hexagonal WSi2 [P6222], +1% [0001] uniaxial strain by vdW-DF3-opt1 → energy relative to the unstrained cell 1.255 meV/atom, uniaxial stress, positive in tension 3.150 GPa
Al1 Co4 Ni3 [P2/m] by MACE-MPA-0 (machine-learned potential) (remark: without LO-TO splitting) → highest zone-center phonon frequency 334 cm-1
Cr1 N1 V2 [P63/mmc] by PET-OMat-S (machine-learned potential) (remark: without LO-TO splitting) → highest zone-center phonon frequency 651 cm-1
Eu2 Pt1 [Fm-3m] by DFT (PBEsol) → volume 28.4 Å³/atom
Cd1 O6 Te1 Ti1 [P-31c] by DD-RSH-CAM → computed band gap 5.16 eV
C1 Sb1 V2 [P63/mmc] by HSE06 hybrid DFT → volume 13.3 Å³/atom
Mo5 W2 [I4/mmm] by EAM (force field) → bulk modulus 293 GPa
Al1 Co2 Ir2 Ti2 Zn1 [P-4m2] by SevenNet-0 (machine-learned potential) (remark: without LO-TO splitting) → highest zone-center phonon frequency 301 cm-1
In2 K1 Na1 O2 [Cm] by B1WC → computed band gap 0.78 eV
elpasolite Cs2KAlF6 by r2SCAN meta-GGA → computed band gap 7.97 eV
Cu1 Ni4 Pt5 [P4/mmm] by r2SCAN meta-GGA → formation energy -0.14 eV/atom
AgSbS16F6 [C2/c] by r2SCAN+D3(BJ) (remark: doubtful) → mean electron effective mass 2.20 m_e
Cu1 Hf2 O6 Zn1 [R3] by r2SCAN meta-GGA → net magnetic moment 0.10 μB/atom
Cu4 Ni1 U1 [F-43m] by r2SCAN meta-GGA → density 11.27 g/cm³, mean distance to the nearest neighbour 2.555 Å, lattice constant a 6.873 Å, mean distance from the Ni site to its 16 nearest neighbours 2.879 Å
Hg1 Pb4 S5 [I4/mmm] by DFT (PBEsol) → formation energy -0.43 eV/atom
Ge1 Mg2 O6 Si1 [P1], -1.5% [001] uniaxial strain by rigid-ion Morse (force field) (remark: doubtful: it relaxed to a cell whose proportions differ from the given one's by over 8%) → volume 10.4 Å³/atom
C3 Mo1 Ta1 Ti1 [P3m1], -1% [0001] uniaxial strain by HSE06 hybrid DFT → density of states within about 0.2 eV of the Fermi level 0.265 states/eV per atom
Mo8 Nb1 [I4/mmm], +1% biaxial strain parallel to (001), zero out-of-plane strain by DFT (PBEsol) → density of states within about 0.2 eV of the Fermi level 0.572 states/eV per atom, energy relative to the unstrained cell 6.095 meV/atom, mean in-plane stress, positive in tension 6.097 GPa
CuAl2-type FeGe2, +1.5% [001] uniaxial strain by WC → density of states within about 0.2 eV of the Fermi level 0.499 states/eV per atom, spin polarisation near the Fermi level -14.18 %, largest spin moment on one atom 1.304 μB; vs experiment: unstrained FeGe2 (tetragonal Al2Cu type, I4/mcm): ordered moment 1.2 μB (for Fe)
Al3 Ga2 N3 P2 [R3m] by DFT (PBEsol) → volume 14.1 Å³/atom
Co1 Fe3 Pd4 [P4/mmm] by SevenNet-l3i5 (machine-learned potential) → bulk modulus 193 GPa
Fe5 Mn3 [I4/mmm] by DFT (PBEsol) → transverse speed of sound in a polycrystal 3.498 km/s, elastic Debye temperature 529.1 K
Co3 Fe1 Pt3 [Cm] by HSE06 hybrid DFT (remark: doubtful: it includes the strain energy of another functional's geometry) → formation energy -0.32 eV/atom
La3 Mg2 O8 Y1 [Amm2] by r2SCAN meta-GGA → formation energy -3.49 eV/atom